Simulation summary

We ran LDA on Fe3Co5 (space group Pmm2) (remark: doubtful) and found that its average DOS within approximately ±0.2 eV of the Fermi level is 1.721 states/eV per atom, its electron spin polarization in an energy window around E_F is 28.77 % and its maximum site-projected spin moment is 1.465 μB.
When Hf2Zr3C5 (space group R-3m) is calculated with PBEsol, the average DOS within approximately ±0.2 eV of the Fermi level is 0.149 states/eV per atom.
We ran rSCAN on Nb₂CS (space group P6₃/mmc) (on the lattice of Zr2CS) and found that its average DOS within approximately ±0.2 eV of the Fermi level is 0.452 states/eV per atom.
We ran r2SCAN on TiPd (space group R-3m) (remark: doubtful) and found that its average DOS within approximately ±0.2 eV of the Fermi level is 1.183 states/eV per atom.
We ran PBE on CrGa₄ (space group Immm) (remark: not the ground state) and found that its average DOS within approximately ±0.2 eV of the Fermi level is 0.327 states/eV per atom, its electron spin polarization in an energy window around E_F is -32.19 % and its maximum site-projected spin moment is 2.035 μB.
We ran PBEsol on VTaC2 (space group R-3m) (+1.5% uniaxial strain along [0001]) and found that its average DOS within approximately ±0.2 eV of the Fermi level is 0.401 states/eV per atom, its Fermi-surface average of v_F is 4.964 10⁵ m/s, its strain energy per atom is 3.099 meV per atom and its σ (uniaxial, tension positive) is 7.227 GPa.
We ran LDA on GeSiCSn (space group Cm) (-0.75% biaxial strain in the (100) plane) and found that its average DOS within approximately ±0.2 eV of the Fermi level is 0.254 states/eV per atom, its strain energy per atom is 0.931 meV per atom and its average in-plane normal stress (+ tensile, − compressive) is -1.120 GPa.
When ZnGeAs2 (space group R3m) (+3.6% shear strain between [1-100] and [0001]) is calculated with rSCAN (remark: doubtful: the k-mesh, or the interpolation on it, may be too coarse), the average DOS within approximately ±0.2 eV of the Fermi level is 0.126 states/eV per atom.
When nickel oxide (space group Fm-3m) (+1.6% biaxial strain in the (110) plane, other dimensions held) is calculated with PBE (remark: not the ground state), the average DOS within approximately ±0.2 eV of the Fermi level is 0.471 states/eV per atom, the Fermi-surface average of v_F is 2.625 10⁵ m/s, the electron spin polarization in an energy window around E_F is 11.45 % and the maximum site-projected spin moment is 1.522 μB. In the lab, unstrained NiO (Fm-3m) shows an ordered moment of 1.81 μB (single crystal, for Ni, form factor extrapolated to Q = 0, neutron diffraction).
We ran PBEsol on KRuMnAs2 (space group I-4m2) and found that its average DOS within approximately ±0.2 eV of the Fermi level is 0.475 states/eV per atom, its electron spin polarization in an energy window around E_F is -47.81 % and its maximum site-projected spin moment is 2.497 μB.
When Mn3Co3Pt2 (space group P4mm) (-2.4% uniaxial strain along [110]) is calculated with r2SCAN (remark: not the ground state), the average DOS within approximately ±0.2 eV of the Fermi level is 0.540 states/eV per atom, the electron spin polarization in an energy window around E_F is -34.15 % and the maximum site-projected spin moment is 3.810 μB.
We ran LDA (VWN) on ZrTi₂N₃ (space group P-3m1) and found that its average DOS within approximately ±0.2 eV of the Fermi level is 0.371 states/eV per atom.
When La₂TiGaO₆ (space group P4/mmm) is calculated with PBE, the average DOS within approximately ±0.2 eV of the Fermi level is 0.283 states/eV per atom, the electron spin polarization in an energy window around E_F is 45.97 % and the maximum site-projected spin moment is 0.486 μB.
When CdSnSe₂ (space group P-6m2) (at 3 GPa) is calculated with r2SCAN+rVV10, the average DOS within approximately ±0.2 eV of the Fermi level is 0.341 states/eV per atom.
We ran PBEsol on Sr2CuO3 (space group Immm) (+1% biaxial strain in the (001) plane) and found that its average DOS within approximately ±0.2 eV of the Fermi level is 0.116 states/eV per atom, its strain energy per atom is 1.462 meV per atom and its average in-plane normal stress (+ tensile, − compressive) is 1.823 GPa.
When a sheet of LaTe3 (+1% biaxial strain in its plane) is calculated with PBE (remark: doubtful), the average DOS within approximately ±0.2 eV of the Fermi level is 0.260 states/eV per atom.
We ran PBEsol on body-centered cubic lead and found that its average DOS within approximately ±0.2 eV of the Fermi level is 0.577 states/eV per atom and its Fermi-surface average of v_F is 13.45 10⁵ m/s.
We ran TPSS on InAlAs₂ (space group Amm2) (on the lattice of InAlSb2) and found that its average DOS within approximately ±0.2 eV of the Fermi level is 0.453 states/eV per atom and its Fermi-surface average of v_F is 5.825 10⁵ m/s.
We ran PBEsol on NaZn₂ (space group P6/mmm) (at 8 GPa) and found that its average DOS within approximately ±0.2 eV of the Fermi level is 0.268 states/eV per atom.
We ran WC on simple cubic tin and found that its average DOS within approximately ±0.2 eV of the Fermi level is 0.557 states/eV per atom and its Fermi-surface average of v_F is 13.31 10⁵ m/s.
We ran PW91 on rocksalt hafnium carbide (space group Fm-3m) and found that its average DOS within approximately ±0.2 eV of the Fermi level is 0.140 states/eV per atom, its intraband plasma frequency ω_p (isotropic average) is 3.534 eV and its directionally averaged resistivity–mean free path product is 27.43 10⁻¹⁶ Ω m².
When Zr4TiN5 (space group R-3m) (+1% biaxial strain in the (0001) plane, other dimensions held) is calculated with RPBE, the average DOS within approximately ±0.2 eV of the Fermi level is 0.353 states/eV per atom.
We ran PBEsol on RuCo₃Si₄ (space group R3) (+4.5% biaxial strain in the (10-10) plane) and found that its average DOS within approximately ±0.2 eV of the Fermi level is 0.565 states/eV per atom, its electron spin polarization in an energy window around E_F is -35.37 %, its maximum site-projected spin moment is 0.297 μB and its average in-plane normal stress (+ tensile, − compressive) is 15.63 GPa.
We ran WC on Fe₂Pt₃Ni₃ (space group Cmmm) and found that its average DOS within approximately ±0.2 eV of the Fermi level is 0.824 states/eV per atom, its electron spin polarization in an energy window around E_F is -54.19 % and its maximum site-projected spin moment is 3.052 μB.
We ran revPBE on YNi₂Si₂ (space group I4/mmm) (on the lattice of YPd2Si2) and found that its average DOS within approximately ±0.2 eV of the Fermi level is 0.684 states/eV per atom.
When C15 ZrZn2 (space group Fd-3m) is calculated with RPBE, the average DOS within approximately ±0.2 eV of the Fermi level is 1.238 states/eV per atom.
We ran PBEsol on KLaTiBiO₆ (space group F-43m) and found that its average DOS within approximately ±0.2 eV of the Fermi level is 0.199 states/eV per atom.
When WMo₂ (space group Fmmm) (-2% biaxial strain in the (100) plane) is calculated with rev-vdW-DF2, the average DOS within approximately ±0.2 eV of the Fermi level is 0.553 states/eV per atom, the Fermi-surface average of v_F is 7.832 10⁵ m/s, the strain energy per atom is 22.07 meV per atom and the average in-plane normal stress (+ tensile, − compressive) is -11.49 GPa.
We ran PW91 on GePbCSn (space group P3m1) and found that its average DOS within approximately ±0.2 eV of the Fermi level is 0.551 states/eV per atom and its Fermi-surface average of v_F is 6.083 10⁵ m/s.
When vanadium disulfide (space group Imma) is calculated with AM05, the average DOS within approximately ±0.2 eV of the Fermi level is 0.429 states/eV per atom, the electron spin polarization in an energy window around E_F is 58.24 % and the maximum site-projected spin moment is 0.978 μB.
When MgCo2Sn2S2 (space group C2/m) (-3% biaxial strain in the (001) plane) is calculated with PBE, the average DOS within approximately ±0.2 eV of the Fermi level is 0.507 states/eV per atom, the maximum site-projected spin moment is 0.000 μB, the strain energy per atom is 11.73 meV per atom and the average in-plane normal stress (+ tensile, − compressive) is -3.510 GPa.
We ran PBE on fct iron platinum (-0.5% biaxial strain in the (001) plane) and found that its average DOS within approximately ±0.2 eV of the Fermi level is 0.655 states/eV per atom, its Fermi-surface average of v_F is 5.169 10⁵ m/s, its electron spin polarization in an energy window around E_F is -39.81 %, its maximum site-projected spin moment is 2.912 μB, its strain energy per atom is 0.600 meV per atom and its average in-plane normal stress (+ tensile, − compressive) is -1.494 GPa. When FePt (P4/mmm) is measured, the ordered moment is 2.8 μB (for Fe, by neutron diffraction, on a bulk sample).